Computed values

mBEEF predicts that LiIrS$_2$ in No. 164 has a volume of 15.5 Å³/atom.
GGA-PBEsol predicts that ZrGaSe in No. 129 has a room-temperature resistivity of 28.0 μΩ cm.
GGA-PBEsol gives NbW$_2$ in No. 12 an electronic DOS in a window of about ±0.2 eV centered on the Fermi energy of 0.455 states/eV per atom.
MACE-MPA-0 (machine-learned potential) predicts that ordered GeS$_{0.6}$Se$_{0.4}$ in No. 71 has a formation enthalpy of -0.20 eV/atom.
r²SCAN predicts that Cs3SO4H in P-43m has a lowest optical phonon frequency at Γ (imaginary shown as negative) of -30.63 cm⁻¹.
r²SCAN predicts that Mg$_2$LaScMn$_4$Al$_2$ in No. 21 has a net spin moment of 0.88 μB/atom.
r2SCAN+rVV10 predicts that ZnMoN2 in P63mc (+3% biaxial strain in the (10-10) plane) has an electronic DOS in a window of about ±0.2 eV centered on the Fermi energy of 0.030 states/eV per atom, an energy relative to the unstrained structure of 33.07 meV atom⁻¹ and a ⟨σ$_∥$⟩ (tension positive) of 15.95 GPa.
GGA-PBEsol predicts that TaWMo$_4$ in No. 164 has an electronic DOS in a window of about ±0.2 eV centered on the Fermi energy of 0.466 states/eV per atom, a shear modulus (VRH average) of 125.2 GPa, an E$_{Hill}$ of 326.4 GPa, a single-crystal elastic constant C11 of 436.1 GPa, a single-crystal elastic constant C12 of 184.7 GPa and a single-crystal elastic constant C13 of 206.7 GPa.
GGA-PBEsol gives Ga2AsBi in I-42d a theoretical band gap of 0.00 eV.
rev-vdW-DF2 gives Ag$_8$Al in No. 139 (+3% biaxial strain in the (110) plane) a theoretical band gap of 0.00 eV.
WC gives MgAs$_2$ in No. 33 a formation enthalpy of -0.23 eV/atom.
GGA-PBEsol predicts that AlY$_2$Sc in No. 123 (remark: without LO-TO splitting) has a top zone-centre optical mode of 240 cm⁻¹.
HSE06+BSE gives ordered Mg$_{0.5}$Zn$_{0.5}$O in No. 59 a n at 589 nm including e–h interaction of 1.980.
HSE06+D3 predicts that Sr2TeI2 in P-3m1 (-1% biaxial strain in the (0001) plane) has a lowest optical phonon frequency at Γ (imaginary shown as negative) of 42.66 cm⁻¹.
PET-MAD-S 1.6 (machine-learned potential) predicts that RbNaBe2P2 in P4mm (remark: without LO-TO splitting) has a top zone-centre optical mode of 561 cm⁻¹.
GGA-PBEsol predicts that Cs$_3$ReO$_4$ in No. 121 (remark: doubtful: two programs disagree under PBEsol) has a birefringence (n$_e$ − n$_o$) of -0.045.
r2SCAN+rVV10+SOC predicts that ordered In$_{0.5}$Ga$_{0.5}$P$_{0.25}$As$_{0.75}$ in No. 156 (+2.4% uniaxial strain along [0001]) has a volume of 25.0 Å³/atom.
OFR2 gives AgCd$_2$InSe$_4$ in No. 121 a formation enthalpy of -0.56 eV/atom.
GGA-PBEsol gives Ca$_6$Al$_2$C in No. 12 a formation enthalpy of -0.01 eV/atom.
HSE predicts that Ga$_2$CS in No. 122 has a theoretical minimum vertical band gap of 2.528 eV.
optPBE-vdW predicts that Ga$_2$AlAs$_2$P in No. 8 has a hole effective mass (harmonic mean over directions) of 0.177 mₑ and a mixing enthalpy with respect to Cmc21 Ga$_2$AlP$_3$ and Cmc21 Ga$_2$AlAs$_3$ of 7.825 meV atom⁻¹.
r2SCAN+D3(BJ) predicts that Fr2Li2Hg2TeSe3 in C2 (remark: doubtful: it includes the strain energy of another functional's geometry) has a mixing enthalpy with respect to I-4m2 FrLiHgSe$_2$ and I-4m2 FrLiHgTe$_2$ of 7.272 meV atom⁻¹.
OFR2 gives YGa4N5 in I4/m an effective mass of electrons of 0.26 mₑ.
MS-B86bl predicts that Ti$_2$Ag in No. 139 has a formation enthalpy of -0.10 eV/atom. When it is measured, the formation enthalpy is -6.901 kJ/mol, or -0.02384 eV/atom (powder, direct synthesis calorimetry).
GGA-PBEsol predicts that rock-salt InP in No. 225 has a volume of 20.3 Å³/atom. Experimentally, InP (F-43m) has a volume of 25.03 Å³/atom (diffraction).
GGA-PBEsol gives ordered Cs$_{0.5}$K$_{0.5}$AgO$_2$ in No. 5 a polycrystalline transverse sound velocity of 1.514 km s⁻¹ and a Debye temperature from elastic constants of 179.0 K.
vdW-DF3-opt2 predicts that Ni$_2$CuIn in No. 123 has a theoretical band gap of 0.00 eV.
GGA-PBEsol gives VWGe4 in C2/m a Debye temperature from elastic constants of 492.7 K.
DFT-LDA gives ordered Ge$_{0.1}$Sn$_{0.9}$ in No. 160 (-1.5% biaxial strain in the (0001) plane) a volume of 31.1 Å³/atom.
PBEsol+D3 predicts that Hg$_2$Cd$_4$S$_3$Se$_3$ in No. 156 (on the lattice of Hg2Zn4S3Se3) has a theoretical minimum vertical band gap of 0.177 eV.
HSE12s gives chalcopyrite ZnSiP$_2$ in No. 122 (-2% uniaxial strain along [110]) a theoretical minimum vertical band gap of 2.038 eV, an energy relative to the unstrained structure of 3.615 meV atom⁻¹ and a longitudinal stress in uniaxial tension (+) or compression (−) of -3.064 GPa. In the lab, unstrained ZnSiP2 (chalcopyrite, I-42d) shows a smallest direct gap of 2.96 eV (298 K, at Gamma).
WC gives CsCl-type RuAl a volume of 13.4 Å³/atom. When it is measured, the volume is 13.39 Å³/atom (diffraction).